First-principles data

crystal & symmetry & theory & remark & result & lab value \\
\hline
Sc$_{3}$AlO$_{6}$ & Pna2$_{1}$, orthorhombic & HSE06 hybrid DFT & - & calculated direct band gap 6.02 eV; density ρ 3.86 g cm⁻³ & - \\
K3ErO3 & C2/m, No. 12 & HSE06 hybrid DFT & 4f levels left out & calculated direct band gap 3.70 eV & - \\
BaBi2O6 & P-31m & r2SCANh & - & calculated direct band gap 2.81 eV; calculated E$_{gap}$ with SO coupling 2.78 eV; density ρ 6.95 g cm⁻³; energy above the convex hull of competing phases -5 meV/atom & optical gap = 2.6 eV (diffuse reflectance), band gap = 2.6 eV (powder, 295 K, diffuse reflectance) \\
InHfTaO$_{6}$ & P312, trigonal & HSE06 hybrid DFT & - & calculated direct band gap 5.07 eV; density ρ 8.79 g cm⁻³; energy above the convex hull of competing phases 150 meV/atom & - \\
Rb$_{2}$SiF$_{6}$ & Fm-3m, cubic & HSE06 hybrid DFT & - & calculated direct band gap 9.58 eV & - \\
LuZnBiO & P4/nmm, tetragonal & HSE06 hybrid DFT & - & calculated direct band gap 0.66 eV; density ρ 9.73 g cm⁻³; energy above the convex hull of competing phases 119 meV/atom & - \\
NaMoS2 & P-1, No. 2 & HSEsol & - & calculated direct band gap 1.48 eV; density ρ 4.53 g cm⁻³; energy above the convex hull of competing phases 9 meV/atom & - \\
MnVReO7 & R3 & r2SCAN meta-GGA & - & calculated direct band gap 1.23 eV & - \\
AuTeBr$_{7}$ & P-1, triclinic & r2SCAN+rVV10 & - & calculated direct band gap 1.20 eV & - \\
FePO$_{4}$ & I-4, tetragonal & r2SCAN+U & - & calculated direct band gap 3.34 eV & - \\
Mn$_{3}$FeSe$_{5}$ & P1, triclinic & HSE06 hybrid DFT & - & calculated direct band gap 0.28 eV; density ρ 4.43 g cm⁻³ & - \\
SbO(PO$_{4}$) & C2/c, monoclinic & r2SCAN meta-GGA & - & calculated direct band gap 3.70 eV & - \\
åkermanite-type Sr$_{2}$CoSi$_{2}$O$_{7}$ & - & r2SCAN meta-GGA & - & calculated direct band gap 2.36 eV & - \\
Sc2Zr3N6 & C2/m & r2SCAN meta-GGA & - & calculated direct band gap 1.43 eV & - \\
Si$_{7}$C$_{4}$N$_{4}$ & P3m1, trigonal & HSE06 hybrid DFT & - & calculated direct band gap 4.62 eV & - \\
Rb$_{2}$FeCl$_{5}$ & Cm, monoclinic & r2SCAN+U+rVV10 & - & calculated direct band gap 1.39 eV & - \\
K$_{3}$ZnPH$_{2}$ & Imm2, orthorhombic & r2SCANh & - & calculated direct band gap 1.64 eV; density ρ 1.96 g cm⁻³ & - \\
Bi2CuTiO6 & P21/c & r2SCAN+U & - & calculated direct band gap 1.12 eV & - \\
SiO$_{2}$ & I4/m, tetragonal & HSE06 hybrid DFT & - & calculated direct band gap 8.51 eV & SiO2 (P42/mnm): optical gap = 8.75 eV (single crystal, 290 K, optical absorption threshold) \\
Ba4TiSi3O12 & P1 & HSE06 hybrid DFT & - & calculated direct band gap 5.76 eV; density ρ 4.38 g cm⁻³; energy above the convex hull of competing phases 37 meV/atom & - \\
Bi$_{2}$MoO$_{6}$ & Pca2$_{1}$, orthorhombic & HSE06 hybrid DFT & - & calculated direct band gap 3.14 eV; calculated E$_{gap}$ with SO coupling 3.10 eV & band gap = 2.68 eV (powder, UV-visible absorption edge) \\
CuAu-ordered CuInS$_{2}$ & P-4m2, tetragonal & HSE06 hybrid DFT & - & calculated direct band gap 1.20 eV; density ρ 4.67 g cm⁻³; energy above the convex hull of competing phases -81 meV/atom & CuInS2 (I-42d): band gap = 1.54 eV (direct); CuInS2 (tetragonal, I-42d): density = 4.73 g/cm³ \\
ordered Mg$_{0.25}$Zn$_{0.75}$S & P3m1, trigonal & r2SCANh & - & calculated direct band gap 3.28 eV; density ρ 3.70 g cm⁻³; energy above the convex hull of competing phases 55 meV/atom & Mg0.25Zn0.75S (alloy, P63mc): band gap = 3.95 eV (film, 300 K, optical transmission) \\
sulvanite-type Cu3TaSe4 & P-43m & HSE06 hybrid DFT & - & calculated direct band gap 3.03 eV & - \\